First-principles data

Al at the Be position in antifluorite Be₂B (Fm-3m) (1 out of 32) was studied in r²SCAN (remark: doubtful: it includes the strain energy of another functional's geometry), where its substitution energy equals -0.19 eV.
Neutral antisite Nb on the Hf sublattice in HfNbC₂ (P4/mmm) (vs. pure elements, 32 atoms/cell) was studied in SevenNet-0 (machine-learned potential), where its defect formation energy equals 1.01 eV.
CuIr (P4/mmm) was studied in revPBE, where its density of states within about 0.4 eV of the Fermi level equals 1.416 states/eV per atom, its Drude plasma energy (mean over directions) equals 7.277 eV, its Drude plasma energy (in the basal plane) equals 7.961 eV, its Drude plasma energy (along c) equals 5.666 eV, its resistivity times mean free path, ρλ (mean over directions) equals 4.505 10⁻¹⁶ Ω m² and its resistivity times mean free path, ρλ (in the basal plane) equals 3.988 10⁻¹⁶ Ω m².
Within GGA-PBE, a (100)-oriented B31 MnP surface (d_slab = 5.2 Å) is found to have a mean distance to the nearest neighbour of 2.308 Å, a distance between the film's outermost nuclei of 4.661 Å and a shortest distance between two atoms of 2.304 Å.
Rb4B4Se5S7 (P1) was studied in HSE06@PBE, where its calculated band gap equals 2.94 eV.
a (10-10)-oriented wurtzite AlP surface (P6₃mc) (d_slab = 16.7 Å) was studied in PBE+D3(BJ) (remark: doubtful: it includes the strain energy of another functional's geometry), where its surface energy equals 1.08 J/m².
CrB-type CaSi was studied in GGA-PBE, where its density of states within about 0.2 eV of the Fermi level equals 0.457 states/eV per atom and its mean Fermi velocity equals 3.813 10⁵ m/s.
Within GGA-PBEsol, a 2D slab of CdMnBr₂Cl₂ is found to have a mean distance to the nearest neighbour of 2.603 Å, a height between the outermost atoms of 3.184 Å, a lattice constant a of 3.778 Å, a lattice constant b of 6.640 Å, a mean distance from Cl to its 3 nearest neighbours of 2.577 Å and a mean distance from Br to its 3 nearest neighbours of 2.714 Å.
Within PBE+D3(BJ), a 2D slab of ordered W₀.₅Mo₀.₅S₂ (Pmmn) (1-layer) is found to have an electron affinity of 3.98 eV.
A 2D slab of Ga₆Te₂SeS₃ was studied in GGA-PBE, where its mean distance to the nearest neighbour equals 2.443 Å, its height between the outermost atoms equals 5.357 Å, its lattice constant a equals 7.698 Å, its lattice constant b equals 10.09 Å, its mean distance from Se to its 3 nearest neighbours equals 2.508 Å and its mean distance from S to its 3 nearest neighbours equals 2.399 Å.
Within PET-MAD-S 1.6 (machine-learned potential), α-PbF₂ is found to have an energy of formation of -2.59 eV per atom. Experiment gives it a formation enthalpy of -664 kJ/mol (orthorhombic).
Within GGA-PBE, In at the Si position in Li₄Rh₂HgSi (R3m) (1 out of 4) (remark: doubtful: it includes the strain energy of another functional's geometry) is found to have a substitution energy of 0.81 eV.
Within GGA-PBEsol, rock salt KF is found to have a volume of 18.5 Å³ per atom. Experiment gives it a volume of 19.11 Å³/atom (diffraction).
Ge substituting for As in In2GaP2As (P3m1) (1 in 4) was studied in PW91, where its calculated gap between filled and empty levels equals 0.000 eV.
a (0001)-oriented 4H-Ag surface (P6₃/mmc) (d_slab = 7.1 Å) was studied in PW91, where its density of states within about 0.2 eV of the Fermi level equals 0.292 states/eV per atom.
A sheet of In5GaTe2Se4 was studied in GGA-PBE (remark: doubtful), where its electron affinity equals 4.38 eV.
A 2D slab of AlNbTe₄ (P2/m) (1-layer) was studied in SCAN (remark: doubtful), where its density of states within about 0.2 eV of the Fermi level equals 0.283 states/eV per atom.
IrRu₃ (Imm2) was studied in LDA (remark: doubtful: it includes the strain energy of another functional's geometry), where its energy of mixing from Ru and Ir in the P63/mmc structure equals -62.81 meV/atom.
Within PBE+D3(BJ), WVS₄ (P-6m2) is found to have a density of states within about 0.4 eV of the Fermi level of 0.296 states/eV per atom, a spin polarisation near the Fermi level of -19.20 % and a largest spin moment on one atom of 0.605 μB.
Si at the Ge position in Mg₂TiGeO₆ (R3) (1 out of 4) was studied in HSEsol, where its calculated widest gap near the Fermi level equals 5.019 eV and its calculated gap between filled and empty levels equals 5.019 eV.
A (010)-oriented surface of frohbergite (FeTe₂) (d_slab = 6.2 Å) was studied in PW91 (remark: doubtful), where its work function equals 4.66 eV.
A neutral P monovacancy in BaCd₂P₂ (P-3m1) (30-site supercell) was studied in GGA-PBE, where its mean outward shift of the defect site's first shell of neighbours equals -0.132 Å and its largest shift of a host atom equals 0.272 Å.
a (010)-oriented Ti₂HfCN₂ surface (Immm) (d_slab = 6.7 Å) was studied in GGA-PBE, where its surface energy equals 1.33 J/m².
A neutral Li-on-Sr antisite in LiSr3SbO6 (R-3c) (44-atom cell, from the pure elements) was studied in optB88-vdW (remark: doubtful: it includes the strain energy of another functional's geometry), where its defect formation energy equals 4.85 eV.
a (101)-oriented Zr₂Si surface (I4/mcm) (d_slab = 6.2 Å) was studied in GGA-PBE, where its work function equals 3.26 eV.
rock salt TiN (Fm-3m) was studied in GGA-PBE, where its density of states within about 0.2 eV of the Fermi level equals 0.408 states/eV per atom and its mean Fermi velocity equals 7.221 10⁵ m/s.
a (001)-oriented HfTa₂C₃ surface (Immm) (d_slab = 19.2 Å) was studied in r2SCAN+rVV10, where its density of states within about 0.2 eV of the Fermi level equals 0.257 states/eV per atom.
Within PET-MAD-S 1.6 (machine-learned potential), Al at the Cd position in wurtzite CdS (1 out of 18) is found to have a substitution energy of -0.87 eV.
Mn₂NiZn (P4/mmm) was studied in GGA-PBE, where its density of states within about 0.2 eV of the Fermi level equals 0.671 states/eV per atom, its mean Fermi velocity equals 3.280 10⁵ m/s, its spin polarisation near the Fermi level equals -45.08 % and its largest spin moment on one atom equals 3.227 μB.
Within GGA-PBEsol, a (010)-oriented PdPTe surface (Cm) (d_slab = 7.3 Å) (remark: doubtful: it includes the strain energy of another functional's geometry) is found to have a surface energy of 0.75 J/m².
W2CSi (P-6m2) was studied in GGA-PBEsol, where its volume equals 12.4 Å³ per atom.
a (010)-oriented ordered Ga₀.₈Al₀.₂As surface (Cm) (d_slab = 8.2 Å) was studied in GGA-PBE, where its electron affinity equals 3.95 eV.